DFT results

Q: What does PBEsol, with the gap widened to HSE06's give for CaSeO4 in I41/a?
A: The ion-clamped dielectric constant (Eg increased to the HSE06 value) is 3.0 and the total (electronic + ionic) dielectric constant with the gap shifted to that of HSE06 is 10.4.

Task: estimate the r²SCAN result for the nickel iridium oxide NiIrO4 in Cmmm.
Answer: enthalpy of formation -0.96 eV per atom

Task: estimate the r2SCANh result for Cu2GaO2(BO3) in P21/c.
Answer: enthalpy of formation -1.68 eV per atom

Q: What does r²SCAN give for MgV4Os5 intermetallic in P4/mmm?
A: The volume is 13.9 Å³/atom.

Task: estimate the r²SCAN result for Nb2Se2S in P21/m.
Answer: total magnetic moment per atom 0.00 μB/atom

Task: estimate the r²SCAN result for the calcium gold germanide Ca3AuGe3 in C2/m.
Answer: computed energy gap 0.00 eV

Q: What does r²SCAN give for the yttrium gallium silicide Y6GaSi2 in P-62m?
A: The maximum local moment m_max is 0.42 μB, the saturation magnetization is 0.25 T, the abs((N_↑ − N_↓)/(N_↑ + N_↓)) at EF is 96 % and the energy gain of the FM state over the most stable alternative spin configuration is 37 meV per magnetic atom.

Q: What does r2SCAN+U give for nickel(II) pyrovanadate in P21/c (remark: without scattering by spins)?
A: The κph,a (300 K, r2SCAN+U BTE) is 7.70 W m-1 K-1, the lattice thermal conductivity along the b axis at 300 K (BTE, r2SCAN+U) is 8.86 W m-1 K-1, the κL along c at 300 K (r2SCAN+U, phonon BTE) is 8.46 W m-1 K-1, the largest eigenvalue of κ_lat (r2SCAN+U, phonon BTE, T = 300 K) is 8.88 W m-1 K-1 and the directionally averaged isotopically pure lattice thermal conductivity κ_lat at 300 K from the Boltzmann transport equation with r²SCAN+U is 8.44 W m-1 K-1.

Task: estimate the HSE06+D3 result for BiAsTe3 in R3m (remark: without spin-orbit coupling).
Answer: computed energy gap 0.51 eV

Q: What does r²SCAN give for GdAg4Cd in F-43m?
A: The maximum local moment m_max is 7.18 μB, the saturation magnetization is 0.00 T, the abs((N_↑ − N_↓)/(N_↑ + N_↓)) at EF is 0.00 % and the energy gain of the FM state over the most stable alternative spin configuration is -21 meV per magnetic atom.

Task: estimate the Boltzmann equation in r2SCAN+rVV10 result for AgIn2PSe2 in I-4m2.
Answer: off-diagonal fraction κOD/κL at 300 K (BTE, r2SCAN) 8.41 %, κph anisotropy ratio (max/min, 300 K, r2SCAN-BTE) 2.71, κ_lat along the lowest-conductivity axis (T = 300 K, BTE, r²SCAN) 0.57 W m-1 K-1, mean fractional phonon linewidth at T = 300 K from r²SCAN Boltzmann transport calculations 4.87 % and isotropically averaged lattice contribution to the thermal conductivity at 300 K (vdW-corrected r2SCAN) 1.2 W m-1 K-1

Task: estimate the r2SCAN+U result for the (110) surface of FeTiSbO6 in P42nm.
Answer: surface formation energy 0.99 J/m²

Q: What does Meep, on r2SCAN with the gap of HSE06 give for the thallium titanium oxide Tl2Ti4O9 in C2/m?
A: The metalens zone efficiency at 365 nm is 85.5 %.

Task: estimate the r²SCAN result for molybdenum diphosphide in Cmc21.
Answer: total magnetic moment per atom 0.00 μB/atom

Task: estimate the an optimally tuned hybrid with spin-orbit coupling result for MgGaF5 in C2/c.
Answer: computed energy gap 11.68 eV

Q: What does r²SCAN give for alpha-divanadium pentoxide in Pmmn (remark: without LO-TO splitting)?
A: The ω_max(Γ) is 1054 cm⁻¹.
In the lab, it shows a highest zone-centre phonon of 996 cm⁻¹ (layered V2O5 (PDF 41-1426), powder, operando Raman spectroscopy).

Q: What does r²SCAN give for Rb3Se2S in P-62m?
A: The bulk elastic modulus is 16 GPa.

Task: estimate the r²SCAN result for the (3 1 0) facet of indium aluminum nitride In2AlN3 in Cmc21.
Answer: surface formation energy 1.72 J/m²

Task: estimate the r²SCAN result for the potassium palladium oxide K2PdO2 in Immm.
Answer: modulus of rigidity (G) 21 GPa and E 56 GPa

Q: What does AMSET without the carriers' screening of phonons (r2SCAN's bands fitted to HSE06's, without spin-orbit coupling) give for CuGa3P2Se2 in P-4m2 (temperature: 600, bands: hse06, carriers: holes, doping: 19)?
A: The thermoelectric power from AMSET for 10¹⁹ holes/cm³ at 600 K is 446 μV/K, the maximum p-type power factor at 600 K from AMSET is 25.6 μW/(cm K²), the peak thermoelectric power factor (PF) for holes along the most favorable axis calculated with AMSET at 600 K is 36.8 μW/(cm K²), the AMSET p-type PF_best/PF_worst at 600 K and the optimal doping for the best axis is 8.4 and the ZT_max (p-type, T = 600 K, κph assumed) is 0.77.

Task: estimate the r²SCAN result for the thorium iridium telluride Th3IrTe2 in C2/m.
Answer: density 10.16 g cm⁻³, energy relative to competing phases -33 meV/atom, cohesive energy 6.23 eV per atom and N(EF) 0.47 per eV per atom

Task: estimate the r²SCAN result for the (0 0 1) facet of potassium tin oxide K2Sn3O7 in Pnma.
Answer: surface formation energy 0.72 J/m²

Task: estimate the HSE result for the zinc beryllium selenide ZnBeSe2 in I-42d.
Answer: computed Eg (direct) 3.60 eV, computed band-gap energy (incl. SOC) 3.46 eV, density 4.86 g cm⁻³ and energy relative to competing phases 13 meV/atom

Task: estimate the r2SCAN+U result for the (331) surface of TiV2O4 in Fd-3m.
Answer: surface formation energy 1.77 J/m²